Hf₂CCd in R3m; MACE-MPA-0 (machine-learned potential); E_form: -0.60 eV/atom
ThBaRb₂S₄ in P2/m; rev-vdW-DF2 (remark: doubtful: it includes the strain energy of another functional's geometry); E_form: -1.93 eV/atom
AlCuMn in P4/nmm; DFT (PBEsol) (remark: without LO-TO splitting); highest-frequency Γ mode without LO–TO splitting: 353 cm⁻¹
Ba2CaTe3 in P-3m1; N12; lowest optical-branch frequency at the BZ center (negative for an imaginary mode): 53.12 cm⁻¹; average ε∞: 6.442; directionally averaged long-wavelength refractive index: 2.538
Ti2ZnAl in P4/mmm; DFT (PBEsol); resistivity ρ at 300 K: 26.4 micro-ohm cm
CuNiIr in I4mm, lattice parameters set to CoNiCu values; HSE06 hybrid DFT; theoretical band-gap energy: 0.00 eV
Ti₂CCl₂ MXene; HSE06+D3(BJ); density of electronic states g(E) within roughly 0.2 eV on either side of the Fermi level: 0.226 states/eV per atom
MgAl2O4 spinel in Fd-3m, +2.4% uniaxial strain along [111]; RS-DDH; theoretical Eg^dir: 8.534 eV
CrTa₃ in P4/mmm; DFT-LDA; volume per atom: 15.6 Å3/atom
Sc₂BiLaO₆ in Imm2; SCAN (remark: doubtful); harmonic mean of the directional hole effective masses: 2.804 mₑ
CdGaAlSSe3 in P1; TM (remark: doubtful: the cell isn't fully relaxed); theoretical Eg^dir: 2.300 eV
PdNb₄ in Fmmm; r2SCAN meta-GGA; density of electronic states g(E) within roughly 0.4 eV on either side of the Fermi level: 0.993 states/eV per atom
Zr₂Hf₂C in P3̄m1; DFT (PBEsol); (ρλ)_ab: 14.70 10⁻¹⁶ Ω m²; c-axis resistivity–mean free path product: 22.63 10⁻¹⁶ Ω m²; polycrystalline Poisson's ratio ν (Hill average): 0.279; longitudinal sound speed in the polycrystalline material: 4.570 km/s; isotropic aggregate VS: 2.529 km/s; Debye characteristic temperature from elastic data: 316.8 K
Li₂Na₂SSe in P4mm; HSE06 hybrid DFT; theoretical band-gap energy: 3.73 eV
Cu₃PTe₄ in P4̄3m; PET-MAD-S 1.6 (machine-learned potential); bulk elastic modulus: 55 GPa
Mn₂As in P4/nmm, uniaxial [100] strain of +3%; PET-OMat-S (machine-learned potential); lowest optical-branch frequency at the BZ center (negative for an imaginary mode): 53.98 cm⁻¹
NiRhNb in P6₃/mmc; HSE06 hybrid DFT; density of electronic states g(E) within roughly 0.2 eV on either side of the Fermi level: 0.216 states/eV per atom; polycrystalline shear modulus in the Voigt-Reuss-Hill approximation: 85.43 GPa; modulus of elasticity (Hill average): 230.4 GPa; elastic stiffness coefficient c11: 394.7 GPa; elastic stiffness coefficient c12: 252.5 GPa; elastic stiffness coefficient c13: 128.6 GPa
Li2ZrF6 in P-31m; B1WC; volume per atom: 10.9 Å3/atom [expt.: volume 11.12 Å³/atom (diffraction)]
CuSc2InN in P4/mmm; HSE06 hybrid DFT; volume per atom: 16.2 Å3/atom
Sr2Si2As3P in C2; r2SCAN meta-GGA; harmonic mean of the directional hole effective masses: 0.336 mₑ; highest Gamma-point phonon wavenumber of the calculated cell: 465.1 cm⁻¹; ΔH_mix relative to SrSiAs₂ (I4̄2d) and SrSiP₂ (I4̄2d): 1.147 meV per atom
Ca2PbWO6 in C2/m; DFT-LDA; highest Gamma-point phonon wavenumber of the calculated cell: 798.8 cm⁻¹
ZnMgS₂ in P3m1, uniaxial [11̄00] strain of +3%; MS1; volume per atom: 21.6 Å3/atom
BiRhZr in F4̄3m; r2SCAN meta-GGA; εs: 24.2
Pt₂Zr₂Ca in I4/mmm; WC; density of electronic states g(E) within roughly 0.2 eV on either side of the Fermi level: 0.523 states/eV per atom
AlLi₂ in Cmmm; PET-OMAD-S (machine-learned potential) (remark: without LO-TO splitting); highest-frequency Γ mode without LO–TO splitting: 385 cm⁻¹
Au₃SbSeTe₃ in R3m; r2SCAN+D3(BJ); density of electronic states g(E) within roughly 0.2 eV on either side of the Fermi level: 0.534 states/eV per atom
CaAgRbH₄ in I4mm; PET-MAD-S 1.6 (machine-learned potential) (remark: without LO-TO splitting); highest-frequency Γ mode without LO–TO splitting: 1498 cm⁻¹
wurtzite AlAs in P6₃mc, uniaxial [0001] strain of -2.4%; HSE06 hybrid DFT; theoretical Eg^dir: 2.268 eV [expt.: unstrained AlAs (F-43m): smallest direct gap 2.9 eV (300 K)]
Sb₂O₅ in Fdd2; r2SCAN meta-GGA; volume per atom: 14.4 Å3/atom [expt.: Sb2O5 (C2/c): volume 11.37 Å³/atom (diffraction)]
B₂PAs in P4̄m2; PET-OMat-S (machine-learned potential); lowest optical-branch frequency at the BZ center (negative for an imaginary mode): 253.3 cm⁻¹
RhTiZr in P4/nmm; r2SCAN meta-GGA; volume per atom: 17.3 Å3/atom
NbPt2 in Immm, +1% uniaxial strain along [010]; CHGNet 0.3.0 (machine-learned potential) (remark: doubtful: it relaxed to a cell whose proportions differ from the given one's by over 8%); volume per atom: 16.3 Å3/atom [expt.: unstrained NbPt2 (Immm): volume 15.60 Å³/atom (diffraction)]